Calculated properties

We ran GGA-PBEsol on V4CN [P-3m1] and found that its volume is 10 Å³ per atom. We ran N12 on Lu2TaNbSe8 [C2] and found that its volume is 23 Å³ per atom. In the lab, InMg (P4/mmm) shows a volume of 23.03 Å³/atom (diffraction). We ran HSE06 hybrid DFT on L10 InMg and found that its volume is 23 Å³ per atom. When Sc2In2Y3N7 [R3m, #160] is calculated with PET-OMat-S (machine-learned potential), the volume is 13 Å³ per atom. When Ta6Cu3Ag [Amm2, #38] is calculated with GGA-PBEsol, the volume is 16 Å³ per atom. When unstrained ZrN (Fm-3m) is measured, the volume is 11.99 Å³/atom (diffraction). We ran HSE06 hybrid DFT on rock-salt ZrN ([001] axis strained uniaxially by +1.2%) and found that its volume is 12 Å³ per atom. We ran r2SCAN meta-GGA on B3N2P [I-4m2, #119] (at 12 gigapascals) and found that its volume is 7 Å³ per atom. When GaAl3Sb4 [Pmm2] is calculated with PET-MAD-S 1.6 (machine-learned potential), the volume is 29 Å³ per atom. We ran GGA-PBEsol on YInSiGeO7 [P1] and found that its volume is 13 Å³ per atom. When unstrained Cu3SbS4 (I-42m) is measured, the volume is 19.55 Å³/atom (diffraction). We ran HSE06 hybrid DFT on famatinite (Cu3SbS4) ([100] axis strained uniaxially by +2%) and found that its volume is 20 Å³ per atom. When CaCdF2Cl2 [P2/m, #10] is calculated with HSE06+D3(BJ) (remark: doubtful: this method may have relaxed the cell to another structure than the given one), the volume is 20 Å³ per atom. We ran GFN1-xTB (tight binding) on InGa2BAs4 [Cm, #8] and found that its volume is 21 Å³ per atom.